Computed values

Cd4ZnHgTe6 (P1) was studied in B3LYP, where its calculated band gap equals 1.54 eV.
Within rev-vdW-DF2, Ga2Si4O11 (P-1) (cell parameters taken from Al2Si4O11) is found to have a calculated band gap of 3.54 eV.
Y2Ru2O7 (Fd-3m) (-1.5% uniaxial strain along [001], other dimensions held) was studied in r2SCAN meta-GGA, where its calculated band gap equals 0.00 eV.
MnPt9Au2 (P4/mmm) (biaxially strained by +0.75% in the (100) plane) was studied in OFR2, where its calculated band gap equals 0.00 eV.
Ag2UF6 (P-62m) was studied in HISS, where its calculated band gap equals 4.50 eV.
YPdHg (P-62m) was studied in TM, where its calculated band gap equals 0.00 eV.
Within DFT-LDA, In2Al6Sb5As3 (P3m1) is found to have a calculated band gap of 0.00 eV.
Within r2SCAN+D3(BJ), InGa3S4 (R3m) (at 4 gigapascals) is found to have a calculated band gap of 1.47 eV.
AgIn2LaBi2 (P-3m1) was studied in HSE06 hybrid DFT, where its calculated band gap equals 0.00 eV.
When SnS0.8Se1.2 (alloy, P-3m1) is measured, the optical gap is 1.53 eV (300 K, piezoreflectance). Sn5S4Se6 (C2/m) was studied in r2SCAN0, where its calculated band gap equals 2.42 eV.
Ni3Au3Ga2 (Pmmm) was studied in DFT (PBEsol), where its calculated band gap equals 0.00 eV.
Measurements on WO3 (phase not stated) find a band gap of 2.8 eV (indirect, approximate). Within r2SCAN meta-GGA, WO3 (R-3c) is found to have a calculated band gap of 1.35 eV.
Measurements on C40H60N2O6 (P-1) find an optical gap of 1.91 eV (film, optical absorption). C40H60N2O6 (P-1) (at 4 GPa) was studied in HSE06+D3(BJ), where its calculated band gap equals 1.60 eV.
Mn4Co5 (I4/mmm) (+1.2% uniaxial strain along [100]) was studied in DFT (PBEsol), where its calculated band gap equals 0.00 eV.
Within WC, SnPbMg2Se2Te2 (P3m1) is found to have a calculated band gap of 0.98 eV.
Measurements on unstrained VB2 (P6/mmm) find a band gap of 0 eV (a metal, no gap). Within r2SCAN meta-GGA, AlB2-type VB2 (P6/mmm) (cell parameters taken from MnB2) is found to have a calculated band gap of 0.00 eV.